Calculated properties

PBEsol run on MnFeAuAl [F-43m, cubic], in the MnFeNiAl lattice finished: calculated band-gap energy = 0.00 eV
r2SCAN run on Mg3SeTe2 [C2/m] finished: reciprocal of the direction-averaged inverse hole effective mass = 0.362 m0
revTPSS run on ordered GaP0.4As0.6 [I-4m2, tetragonal], uniaxial strain ε = -0.5% along [100] finished: calculated band-gap energy = 0.82 eV; vs experimental value: unstrained GaP0.4As0.6 (alloy, F-43m): band gap = 1.91 eV (300 K)
PBE run on GaAlO3 [Cm], -4.5% biaxial strain in the (001) plane finished: calculated minimum direct band gap = 3.743 eV; vs experimental value: GaAlO3 (alloy, R-3c): band gap = 6.45 eV (film, XPS energy-loss onset)
PBE+D3 run on ordered Sn0.5Si0.5O2 [P-421m, tetragonal], +0.75% biaxial strain parallel to (001) finished: effective mass of electrons = 0.26 m0
HSE06@PBE run on PbAs2S4 [Pnma, orthorhombic], at 1.5 GPa finished: calculated band-gap energy = 1.25 eV
PBEsol run on RuCoNiSi6 [P3m1], at 1.5 GPa finished: electronic density of states near the Fermi level (within about 0.2 eV) = 0.343 states/eV per atom
PBEsol run on AgInSi [I4mm, tetragonal] finished: heat of formation = 0.25 eV atom⁻¹
LDA run on In5GaN6 [P3m1, trigonal], uniaxial strain ε = -1% along [0001] finished: volume = 14.5 Å³/atom
revPBE+D3(BJ) run on Cu2InGaO4 [P2/m] (remark: doubtful: the gap is so narrow that the bands may be inverted) finished: reciprocal of the direction-averaged inverse hole effective mass = 1.108 m0
PBEsol run on Zn4GeBr4 [P-43m, cubic] finished: theoretical density = 4.568 g/cm3, avg. NN distance r_NN = 2.628 Å, a-axis lattice constant = 6.194 Å, mean bond length between the Zn site and its 5 nearest neighbours = 2.719 Å
PBE+D3 run on La6ZnSiC2 [P4/mmm] finished: volume = 27.2 Å³/atom
HSE06 run on CrNbO4 [Cmmm, orthorhombic], collinear AFM, moments changing sign from one (001) plane to the next finished: largest local magnetic moment (spin contribution) = 2.461 μB
r2SCAN run on Cd3MgZn2O6 [P31m, trigonal], uniaxial strain ε = -1% along [11-20] finished: unit cell dimension c = 5.640 Å, theoretical density = 5.858 g/cm3, avg. NN distance r_NN = 2.016 Å, d_min(O–first shell) = 1.938 Å, longest center-to-vertex distance in the O coordination polyhedron = 2.198 Å, average transverse strain = 0.358 %
PBE run on Pb3HfTi2O9 [P-3m1, trigonal] finished: reciprocal of the direction-averaged inverse hole effective mass = 0.508 m0
PBEsol+D3 run on Ba2Zn3As2O2 [I4/mmm, tetragonal] finished: calculated minimum direct band gap = 0.479 eV
LDA run on InScO3 [R32, rhombohedral] finished: effective mass of electrons = 0.36 m0
PBE run on InGa2AlO6 [Cm, monoclinic] (remark: doubtful) finished: reciprocal of the direction-averaged inverse hole effective mass = 4.308 m0
SevenNet-l3i5 (machine-learned potential) run on Ir2Si3 [P-3m1, trigonal] finished: volume = 15.1 Å³/atom
PBE run on Ti2N2O [Cmc21], +1% uniaxial strain along [100] (remark: doubtful) finished: reciprocal of the direction-averaged inverse hole effective mass = 1.970 m0
PBE run on Li2GaAlO4 [C2/m, monoclinic] finished: a-axis lattice constant = 9.783 Å, lattice constant b = 2.880 Å, unit cell dimension c = 5.006 Å, theoretical density = 4.170 g/cm3, avg. NN distance r_NN = 1.989 Å, conventional unit-cell parameter β = 99.66 deg
vdW-DF-cx run on ZrMo2O8 [C2/c], +1.5% biaxial strain in the (010) plane finished: E_strained − E_unstrained = 3.479 meV atom⁻¹, direction-averaged in-plane stress σ_ip (positive for tension) = 2.779 GPa
SevenNet-l3i5 (machine-learned potential) run on LuAlTa2O8 [P2, monoclinic] finished: heat of formation = -3.06 eV atom⁻¹
HSE06@PBE run on LiBaGaF6 [P-31c, trigonal], uniaxial strain ε = +0.5% along [0001] finished: calculated band-gap energy = 8.34 eV